| Crystal | Symmetry | Case | measured | Theory | Result |
|---|---|---|---|---|---|
| Al1 In2 N3 | Cmc2$_1$ | - | - | r2SCAN, harmonic | r2SCAN wavenumber of the lowest Γ-point optical phonon (negative when imaginary) 106 cm-1; highest Γ-point phonon frequency without LO-TO splitting (r2SCAN) 696 cm-1; lowest r2SCAN phonon frequency at zone-boundary points q = G/2 (negative if imaginary) 77 cm-1; largest-magnitude imaginary frequency in the r2SCAN phonon spectrum (shown as negative, 0 if none) 0 cm-1; highest phonon frequency calculated with r2SCAN 753 cm-1; average phonon frequency (r2SCAN) 397 cm-1 |
| As1 Pd2 Te1 | P-6m2 | element: Te | - | r2SCAN, harmonic | r2SCAN wavenumber of the lowest Γ-point optical phonon (negative when imaginary) 81 cm-1; highest Γ-point phonon frequency without LO-TO splitting (r2SCAN) 185 cm-1; lowest r2SCAN phonon frequency at zone-boundary points q = G/2 (negative if imaginary) 30 cm-1; largest-magnitude imaginary frequency in the r2SCAN phonon spectrum (shown as negative, 0 if none) 0 cm-1; highest phonon frequency calculated with r2SCAN 200 cm-1; average phonon frequency (r2SCAN) 110 cm-1 |
| As4 Ga4 Hg1 Se1 | R3m | - | - | r2SCAN+rVV10, harmonic | r2SCAN wavenumber of the lowest Γ-point optical phonon (negative when imaginary) 22 cm-1; highest Γ-point phonon frequency without LO-TO splitting (r2SCAN) 277 cm-1; lowest r2SCAN phonon frequency at zone-boundary points q = G/2 (negative if imaginary) 10 cm-1; largest-magnitude imaginary frequency in the r2SCAN phonon spectrum (shown as negative, 0 if none) 0 cm-1; highest phonon frequency calculated with r2SCAN 284 cm-1; average phonon frequency (r2SCAN) 166 cm-1 |
| Ga2AlAsSe3 | Cm | element: Se | - | r2SCAN, harmonic | r2SCAN wavenumber of the lowest Γ-point optical phonon (negative when imaginary) 48 cm-1; highest Γ-point phonon frequency without LO-TO splitting (r2SCAN) 419 cm-1; lowest r2SCAN phonon frequency at zone-boundary points q = G/2 (negative if imaginary) 39 cm-1; largest-magnitude imaginary frequency in the r2SCAN phonon spectrum (shown as negative, 0 if none) 0 cm-1; highest phonon frequency calculated with r2SCAN 436 cm-1; average phonon frequency (r2SCAN) 182 cm-1 |
| B2 PdAl | - | element: Pd | - | r2SCAN, harmonic | r2SCAN wavenumber of the lowest Γ-point optical phonon (negative when imaginary) 237 cm-1; highest Γ-point phonon frequency without LO-TO splitting (r2SCAN) 237 cm-1; lowest r2SCAN phonon frequency at zone-boundary points q = G/2 (negative if imaginary) 94 cm-1; largest-magnitude imaginary frequency in the r2SCAN phonon spectrum (shown as negative, 0 if none) 0 cm-1; highest phonon frequency calculated with r2SCAN 332 cm-1; average phonon frequency (r2SCAN) 182 cm-1 |
| Ga1 Ge2 Sb1 | R3m | - | - | r2SCAN, harmonic | r2SCAN wavenumber of the lowest Γ-point optical phonon (negative when imaginary) 52 cm-1; highest Γ-point phonon frequency without LO-TO splitting (r2SCAN) 264 cm-1; lowest r2SCAN phonon frequency at zone-boundary points q = G/2 (negative if imaginary) 41 cm-1; largest-magnitude imaginary frequency in the r2SCAN phonon spectrum (shown as negative, 0 if none) 0 cm-1; highest phonon frequency calculated with r2SCAN 264 cm-1; average phonon frequency (r2SCAN) 164 cm-1 |
| LaNiCuSn2 | P4/nmm | - | - | r2SCAN, harmonic | r2SCAN wavenumber of the lowest Γ-point optical phonon (negative when imaginary) 31 cm-1; highest Γ-point phonon frequency without LO-TO splitting (r2SCAN) 226 cm-1; lowest r2SCAN phonon frequency at zone-boundary points q = G/2 (negative if imaginary) 15 cm-1; largest-magnitude imaginary frequency in the r2SCAN phonon spectrum (shown as negative, 0 if none) 0 cm-1; highest phonon frequency calculated with r2SCAN 231 cm-1; average phonon frequency (r2SCAN) 130 cm-1 |
| cubic spinel cadmium chromite | - | - | highest zone-centre phonon 647 cm⁻¹ (cubic spinel, single crystal, 290 K, Raman scattering) | harmonic phonons (r2SCAN, with PBEsol+U's Born charges) | r2SCAN wavenumber of the lowest Γ-point optical phonon (negative when imaginary) 130 cm-1; highest Γ-point phonon frequency without LO-TO splitting (r2SCAN) 691 cm-1; lowest r2SCAN phonon frequency at zone-boundary points q = G/2 (negative if imaginary) 77 cm-1; largest-magnitude imaginary frequency in the r2SCAN phonon spectrum (shown as negative, 0 if none) 0 cm-1; highest phonon frequency calculated with r2SCAN 691 cm-1; average phonon frequency (r2SCAN) 382 cm-1 |
| F6 Hg1 Na2 | Pnnm | - | - | harmonic phonons (r2SCAN, with PBEsol's Born charges) | r2SCAN wavenumber of the lowest Γ-point optical phonon (negative when imaginary) 46 cm-1; highest Γ-point phonon frequency without LO-TO splitting (r2SCAN) 493 cm-1; lowest r2SCAN phonon frequency at zone-boundary points q = G/2 (negative if imaginary) 25 cm-1; largest-magnitude imaginary frequency in the r2SCAN phonon spectrum (shown as negative, 0 if none) 0 cm-1; highest phonon frequency calculated with r2SCAN 495 cm-1; average phonon frequency (r2SCAN) 224 cm-1 |
| Ba1 In3 Pd2 | Cmcm | element: In | - | r2SCAN, harmonic | r2SCAN wavenumber of the lowest Γ-point optical phonon (negative when imaginary) 48 cm-1; highest Γ-point phonon frequency without LO-TO splitting (r2SCAN) 208 cm-1; lowest r2SCAN phonon frequency at zone-boundary points q = G/2 (negative if imaginary) 30 cm-1; largest-magnitude imaginary frequency in the r2SCAN phonon spectrum (shown as negative, 0 if none) 0 cm-1; highest phonon frequency calculated with r2SCAN 208 cm-1; average phonon frequency (r2SCAN) 105 cm-1 |
| Ag2CuAsSe4 | I-4 | - | - | r2SCAN, harmonic | r2SCAN wavenumber of the lowest Γ-point optical phonon (negative when imaginary) -3 cm-1; highest Γ-point phonon frequency without LO-TO splitting (r2SCAN) 243 cm-1; lowest r2SCAN phonon frequency at zone-boundary points q = G/2 (negative if imaginary) 20 cm-1; highest phonon frequency calculated with r2SCAN 251 cm-1 |
| Cd1 H1 Pd3 | Pm-3m | element: H | - | r2SCAN, harmonic | r2SCAN wavenumber of the lowest Γ-point optical phonon (negative when imaginary) 124 cm-1; highest Γ-point phonon frequency without LO-TO splitting (r2SCAN) 350 cm-1; lowest r2SCAN phonon frequency at zone-boundary points q = G/2 (negative if imaginary) 69 cm-1; largest-magnitude imaginary frequency in the r2SCAN phonon spectrum (shown as negative, 0 if none) 0 cm-1; highest phonon frequency calculated with r2SCAN 452 cm-1; average phonon frequency (r2SCAN) 174 cm-1 |